Simulation summary

Task: estimate the HSEsol result for a free-standing 2D crystal of ordered Sn0.5Ge0.5Se2 (-2.4% biaxial strain in its plane) (remark: doubtful: the step to a band edge, which was taken from another method's bands, may not hold here).
Answer: calculated energy gap 0.71 eV

Q: What does PBE+U give for GeZrO3 in Amm2?
A: The calculated energy gap is 2.51 eV.

Q: What does AM05 give for Pb2ZrNbO6 in #123?
A: The calculated energy gap is 0.00 eV.

Task: estimate the PBEsol0 result for ordered CsI0.5Br0.5 in #225 (+0.8% biaxial strain in the (001) plane).
Answer: calculated energy gap 5.76 eV

Q: What does HSE06@PBE give for a free-standing 2D crystal of AlN?
A: The calculated energy gap is 4.09 eV.

Task: estimate the HSE06 result for ordered In0.5Al0.25Ga0.25As in #156.
Answer: calculated energy gap 0.82 eV

Q: What does LDA give for Si3C2Ge in Imm2 (+1.6% uniaxial strain along [100], other dimensions held)?
A: The calculated energy gap is 0.00 eV.

Q: What does HSE06 give for Lu2Si2O7 in #227 (on the lattice of Lu2Ti2O7)?
A: The calculated energy gap is 5.32 eV.
In the lab, unstrained Lu2Si2O7 (C2/m) shows an optical gap of 7.15 eV (10 K, exciton peak in synchrotron VUV luminescence excitation).

Task: estimate the HSE06@PBE result for Ca4PSbO in I4mm (-0.8% biaxial strain in the (001) plane).
Answer: calculated energy gap 2.00 eV

Task: estimate the r2SCAN result for In2Ge2O7 in Fd-3m (+1% biaxial strain in the (001) plane).
Answer: calculated energy gap 1.85 eV
In experiments on unstrained In2Ge2O7 (C2/m), the band gap is 4.43 eV.

Q: What does TPSS give for ordered CrP0.5As0.5 in #31?
A: The calculated energy gap is 0.00 eV.

Task: estimate the optB88-vdW result for ordered InGa0.5Al0.5O3 in #8 (+3.38% shear strain between [100] and [010]).
Answer: calculated energy gap 2.01 eV